[SevenNet-0 (machine-learned potential)] monoclinic palladium nickel germanide PdNi3Ge4 (space group Pm), uniaxially strained by -2% along [100]: volume = 14.4 Å³ per atom
[PET-MAD-S 1.6 (machine-learned potential)] orthorhombic Zr3GeO8 (space group Immm), uniaxially strained by +1% along [010]: volume = 12.0 Å³ per atom; vs measured: unstrained Zr3GeO8 (I-42m): volume 10.91 Å³/atom (diffraction)
[RPBE] orthorhombic intermetallic NiCu (space group Pmmn) (remark: doubtful): volume = 11.8 Å³ per atom
[PET-MAD-S 1.6 (machine-learned potential)] cubic ordered Cd0.25Hg0.75Se (space group P-43m), -0.5% (001) biaxial strain: volume = 29.5 Å³ per atom
[DFT-PBEsol] wurtzite Si0.5Ge0.5 (space group P63mc): volume = 21.2 Å³ per atom
[DFT (LDA)] 4H-SiC (space group P63mc), -4.5% (0001) biaxial strain: volume = 9.3 Å³ per atom; vs measured: unstrained SiC (R3m): volume 10.33 Å³/atom (diffraction)
[DFT-r2SCAN] Cd2Sn2Se3S (space group I4/mmm), at 1 GPa: volume = 24.0 Å³ per atom
[DFT-PBEsol] rhombohedral scandium gallium phosphide ScGaP2 (space group R-3m): volume = 17.5 Å³ per atom